DFT results

Crystal  Symmetry  Case  Theory  Remark  Result  lab value
rock-salt CsCl  Fm-3m  -  r2SCAN meta-GGA  -  volume per atom 43 Å³ per atom  volume 43.24 Å³/atom (diffraction)
BaGaSn  P3m1  -  r2SCAN meta-GGA  -  α_sol (flat surface) 57 %; plasmonic figure of merit −ε′/ε″ at 800 nm 0.00; 800 nm reflectivity 44 %; daylight transmittance at a film thickness of 10 nm 35 %; polarization contrast in reflectance at 800 nm 21 points  -
KOCN  Ima2  -  r2SCAN+rVV10  without LO-TO splitting  top zone-centre optical mode 2212 cm^-1  -
Cs2BiReO6  Fm-3m  -  r2SCAN, of the electrons alone, at long wavelengths  -  optical index n 2.448; birefringence 0.000  -
MgZnTi2O6  R3  wavelength: 1550  crystal optics for second-harmonic generation (r2SCAN's bands, shifted to HSE06's gap)  -  Poynting-vector walk-off ρ (optimal PM direction, λ = 1550 nm) 2.9 deg; birefringence Δn at 1550 nm 0.107; short-wavelength phase-matching limit of the SHG output 395 nm  -
MgGa4N4  R-3m  -  a calculation of effective masses (r2SCAN on HSE06's structure, without spin-orbit coupling)  -  averaged hole mass from the r2SCAN meta-GGA 2.03 mₑ; electron density-of-states effective mass 0.18 mₑ; m*e along the lightest axis 0.15 mₑ; heaviest principal electron mass 0.21 mₑ; CB to CB+1 separation ΔE at the CBM k-point 1.60 eV; valence-band DOS effective mass 4.80 mₑ  -
defect chalcopyrite mercury indium selenide  -  -  HSE06 hybrid DFT  -  volume per atom 30 Å³ per atom  volume 28.00 Å³/atom (diffraction)
Hf6CoIn2  P-62m  -  r2SCAN meta-GGA  -  density ρ 12.09 g/cm³; formation energy with respect to competing phases 0 meV atom⁻¹; cohesive energy 5.55 eV atom⁻¹; total DOS at the Fermi energy 1.00 per eV per atom  -
montroydite (HgO)  Pnma  -  r2SCAN meta-GGA  -  net magnetization 0.0 Bohr magnetons per atom  -
rock-salt MnTe  Fm-3m  -  r2SCAN+rVV10  -  shear modulus G 35 GPa; Young modulus 88 GPa  MnTe (F-43m): Young's modulus 34 GPa (film, nanoindentation on the)
Mn5Si3-type Y5Si3  -  -  r2SCAN+rVV10  -  net magnetization 0.0 Bohr magnetons per atom  -
Bi2CdSnO6  R3  -  HSE06 hybrid DFT  -  volume per atom 15 Å³ per atom  -